Computed values

According to PBEsol, BaNb5O8 (space group P4/m, no. 83) (+0.75% (001) biaxial strain) has a volume of 12.8 Å³ per atom. According to PET-OMat-S (machine-learned potential), PdTe (space group Fm-3m, no. 225) (+1% (001) biaxial strain) has a volume of 22.2 Å³ per atom. In experiments on unstrained PdTe (P63/mmc), the volume is 21.17 Å³/atom (diffraction). According to SCAN, In2Sn (space group Fm-3m, no. 225) has a volume of 30.3 Å³ per atom. According to SevenNet-l3i5 (machine-learned potential), Mg3Au2Zn (space group Cmmm) has a volume of 18.1 Å³ per atom. According to PET-OMat-S (machine-learned potential), MgHg5S2Te4 (space group P3m1, no. 156) has a volume of 33.1 Å³ per atom. At the r²SCAN+D3(BJ) level, C8H8O2Te2 (space group P-1, no. 2) (external pressure of 3 GPa) shows a volume of 9.8 Å³ per atom. At the PET-OMat-S (machine-learned potential) level, beta-GeTe (external pressure of 8 GPa) shows a volume of 23.8 Å³ per atom. As measured, GeTe (Fm-3m) at ambient pressure has a volume of 27.27 Å³/atom (diffraction). At the r²SCAN level, Y2Co2In (space group Immm) shows a volume of 20.6 Å³ per atom.